First-principles data

CsCuO (I4/mmm) by DFT-HSE06 => volume 25.0 Å3/atom; vs measured: CsCuO (Ama2): volume 25.60 Å³/atom (diffraction)
AlVO3 (R-3) by r2SCAN+U (remark: the magnetic order is undecided) => maximum magnetic moment on an individual atom 1.49 μ_B, magnetization 0.00 T